Compound, Symmetry, System, Method, Remark, Highest optical phonon frequency at Γ [cm^-1], experiment
SnSb2Te4, -, nanosheet, PET-OMAD-S (machine-learned potential), without LO-TO splitting, 162, -
monoclinic Nb3AsP2, C2, -, PET-OMAD-S (machine-learned potential), without LO-TO splitting, 380, -
BiTeI, -, sheet, DFT (PBEsol), without LO-TO splitting, 155, -
orthorhombic MnCoIr intermetallic, Imma, -, SevenNet-l3i5 (machine-learned potential), not the ground state; without LO-TO splitting, 423, -
Mo6Cu7, R-3m, -, EAM (force field), without LO-TO splitting, 349, -
wurtzite AlN, P63mc, on the lattice of GaN, r2SCAN+D4, without LO-TO splitting, 679, "AlN (F-43m): highest zone-centre phonon 646 cm⁻¹ (film, infrared spectroscopic ellipsometry)"
GaAl3N4, P3m1, +0.8% uniaxial strain along [0001], DFT (PBEsol), without LO-TO splitting, 800, -
alpha-quartz silica, P3221, -, PET-OMAD-S (machine-learned potential), without LO-TO splitting, 1125, "highest zone-centre phonon 1157 cm⁻¹ (1.5 K, infrared reflectivity fit)"
cubic rubidium bismuth niobium oxide (Rb2BiNbO6), Fm-3m, -, PET-OMAD-S (machine-learned potential), without LO-TO splitting, 767, -
tetragonal ordered PbS0.8Se0.2, I-4m2, -, RPBE, without LO-TO splitting, 214, -
cubic bismuth monotelluride (BiTe), Fm-3m, -, LAK, without LO-TO splitting, 76, "BiTe (P-3m1): highest zone-centre phonon 128 cm⁻¹ (film, Raman at room temperature)"
hexagonal osmium (Os), P63/mmc, +2.25% biaxial strain in the (0001) plane, DFT-LDA, without LO-TO splitting, 228, -
tetragonal tungsten trioxide, P4/nmm, -, PET-OMat-S (machine-learned potential), without LO-TO splitting, 985, -
cubic YAu2Tl intermetallic, Fm-3m, at 0.5 GPa, DFT (PBEsol), without LO-TO splitting, 134, -
monoclinic hafnium vanadium oxide (Hf3VO8), C2/m, -, SevenNet-l3i5 (machine-learned potential), without LO-TO splitting, 770, -
monoclinic sodium copper sulfide (NaCu3S2), C2/m, -, PET-MAD-S 1.6 (machine-learned potential), without LO-TO splitting, 314, -
cubic yttrium orthoferrite (YFeO3), Pm-3m, -, DFT (PBE), without LO-TO splitting, 699, -
trigonal indium aluminum arsenide (In2AlAs3), P3m1, -, PBE+D3(BJ), without LO-TO splitting, 353, -
rock salt gallium nitride, Fm-3m, -, SevenNet-0+D3(BJ) (machine-learned potential), without LO-TO splitting, 170, GaN (F-43m): highest zone-centre phonon 552 cm⁻¹
WSe2, -, sheet, DFT (PBE), without LO-TO splitting, 300, -
Y4Bi3Sb, Pm-3m, +3% shear strain between [110] and [001], MACE-MPA-0 (machine-learned potential), without LO-TO splitting, 149, -
tetragonal barium calcium copper selenide (BaCaCu2Se4), P4/mmm, -, MACE-MPA-0 (machine-learned potential), without LO-TO splitting, 199, -
trigonal ScAlBN3, P3m1, -, PET-OMat-S (machine-learned potential), without LO-TO splitting, 1158, -
cubic lithium gold antimonide (Li2AuSb), F-43m, -, PBE+D3(BJ), without LO-TO splitting, 323, -